Formula	Space group	Case	Functional	Remark	Result	experiment
Mn4Fe11Ga5	P4/mmm	-	r²SCAN	-	average volume per atom 12.5 Å³ per atom	-
CrFeKO$_4$	Cc	-	r2SCAN+U	-	theoretical bandgap energy 0.99 eV	-
MnVF4	Cmmm	-	PBE	-	formation energy -2.39 eV/atom	-
Ba2S3	I41md	-	r2SCAN+rVV10	-	theoretical smallest direct gap 1.80 eV	-
MgTiCu2	I4/mmm	-	r²SCAN	-	theoretical bandgap energy 0.00 eV	-
VZn2	P6/mmm	-	PBE	-	largest local moment 1.85 Bohr magnetons; magnetisation μ$_{0M}$ 0.00 T; magnitude of the spin polarisation of the Fermi-level density of states 0.0 %; energy of the lowest non-ferromagnetic order relative to the ferromagnetic state -149 meV per magnetic atom	-
Ti$_3$O$_5$	C2/m	compare: mixture	RPBE against the same mixture	-	RPBE formation energy with respect to the mixture of competing phases 5 meV/atom	-
ThCaCsF$_7$	Amm2	-	HSE06	-	magnetic moment per atom 0.00 μB per atom	-
TiGaF$_6$	P$\bar{1}$	-	r2SCAN+U	-	largest local moment 0.72 Bohr magnetons; magnetisation μ$_{0M}$ 0.12 T; energy of the lowest non-ferromagnetic order relative to the ferromagnetic state 0.0 meV per magnetic atom	-
CoIn	P6/mmm	-	r²SCAN	-	magnetic moment per atom 0.80 μB per atom	-
AgBa2InTe4	I-42m	-	HSE06	-	theoretical bandgap energy 1.76 eV	-
PtGd$_2$BaO$_5$	P4/mbm	-	r²SCAN	-	largest local moment 6.84 Bohr magnetons; magnetisation μ$_{0M}$ 0.00 T; energy of the lowest non-ferromagnetic order relative to the ferromagnetic state -3 meV per magnetic atom	-
AgTlS	P2$_1$3	-	r2SCAN+rVV10	-	formation energy -0.24 eV/atom	AgTlS (Pnma): formation enthalpy -72.91 kJ/mol (298 K, EMF)
NiCu$_2$O$_4$	Pmma	-	r²SCAN	the magnetic order is undecided	largest local moment 0.78 Bohr magnetons; magnetisation μ$_{0M}$ 0.34 T; magnitude of the spin polarisation of the Fermi-level density of states 88 %	-
Au$_2$W$_{15}$Sc$_3$	P4/mmm	-	PBE	-	magnetic moment per atom 0.00 μB per atom	-
Sn$_2$InNa	C222$_1$	-	r²SCAN	-	theoretical density 5.15 g/cm3; decomposition energy (negative if stable) 7 meV/atom; atomization energy per atom 2.71 eV/atom	-
MgCN2	P63/mmc	-	r²SCAN	-	shear modulus G 30 GPa; Young's modulus E 83 GPa	-
TlVO3	Pbcm	-	r²SCAN	-	magnetic moment per atom 0.00 μB per atom	-
AgCoCl3	R32	-	r2SCAN+rVV10	-	current spin polarization P (maximized over direction) 0.0 %; largest altermagnetic band splitting 0.00 eV; mean altermagnetic band splitting 0.000 eV; stabilization energy of the best altermagnetic state over the best non-altermagnetic state -9.2 meV per magnetic atom	-
V$_2$O$_5$P	I4$_1$/amd	-	a test of r2SCAN+rVV10's magnetic order (no splitting calculated)	-	HSE06 mean altermagnetic band splitting 0.000 eV	-
CrLi$_2$SiO$_4$	P$\bar{4}$2c	-	r2SCAN+U	-	magnetic moment per atom 0.00 μB per atom	-
Pt$_2$Gd	Imma	-	r²SCAN	-	average volume per atom 20.4 Å³ per atom	Pt2Gd (Fd-3m): volume 18.54 Å³/atom (diffraction)
SnMgLu	I4/mmm	-	r²SCAN	-	shear modulus G 42 GPa; Young's modulus E 104 GPa	-
IrLaB	P2$_1$3	-	PBE	-	magnetic moment per atom 0.00 μB per atom	-